Y3Sc2InN6 [P3m1, No. 156], +0.5% biaxial strain parallel to (0001)
functional: PET-MAD-S 1.6 (machine-learned potential)
strain energy: 0.777 meV atom⁻¹
mean in-plane stress (negative in compression): 1.870 GPa

B11 TiCu
functional: PBE
frequency of the lowest Γ-point optical mode (negative values denote imaginary frequencies): 172.0 cm-1

TaNb5As2P4 [Imm2, No. 44]
functional: PBEsol
enthalpy of formation: -0.96 eV per atom

C40 VSi2 [P6422, No. 181], -0.8% uniaxial strain parallel to [11-20]
functional: PBEsol
cell volume per atom: 12.5 Å3/atom
lab value: unstrained VSi2 (P6422): volume 12.82 Å³/atom (diffraction)

Hf3Ti2Ga3 [P63/mcm, No. 193], +2.4% biaxial strain parallel to (0001)
functional: r²SCAN
cell volume per atom: 18.7 Å3/atom

defect chalcopyrite HgGa2Se4
functional: GLLB-SC
conduction-band effective mass: 0.14 m₀

Hg3Zn [Pm-3m]
functional: PBE+D4
DOS within ~0.2 eV of E_F: 0.337 states/eV per atom

ordered W0.5Mo0.5Se2 [P-6m2, No. 187], +3% biaxial strain parallel to (0001)
functional: PBE+D3(BJ)
strain energy: 23.36 meV atom⁻¹
mean in-plane stress (negative in compression): 6.103 GPa